Mg3B2O6 in Pnnm, -3% biaxial strain in the (010) plane by PBEsol → lattice constant a 4.368 Å, lattice constant b 5.484 Å, lattice constant c 8.173 Å, density 3.233 g/cm³, mean distance to the nearest neighbour 1.554 Å, shortest distance from B to its first shell of neighbours 1.370 Å; vs experiment: Mg3B2O6 (Pnnm): a = 4.497, b = 5.398, c = 8.416 Å (diffraction, on the paper's own axes); unstrained Mg3B2O6 (kotoite, Pnnm): density = 3.099 g/cm³ (calculated from X-ray cell)
GeSiO4 in Cmmm, -1% biaxial strain in the (100) plane by PET-MAD-S 1.6+D3(BJ) (machine-learned potential) → volume 8.3 Å³/atom
PbCdMnFe in P4mm, at 6 GPa by LDA → density of states within about 0.2 eV of the Fermi level 0.947 states/eV per atom, mean Fermi velocity 2.658 10⁵ m/s, spin polarisation near the Fermi level -50.83 %, largest spin moment on one atom 3.076 μB
SiWN2 in P3m1 by PBE → density of states within about 0.2 eV of the Fermi level 0.089 states/eV per atom
CoPt in Pm-3m by MACE-MPA-0 (machine-learned potential) (remark: without LO-TO splitting) → highest zone-center phonon frequency 173 cm-1
GaCuAsBr in I2_12_12_1, -2.25% uniaxial strain along [100] by PBE → volume 24.8 Å³/atom
Al3ScZn2O8 in R-3m by WC → theoretical band gap 3.66 eV
CuAu-ordered InGaSb2 in P-4m2, +1.8% shear strain between [100] and [001] by r2SCAN → energy relative to the unstrained cell 0.964 meV/atom, shear stress 0.570 GPa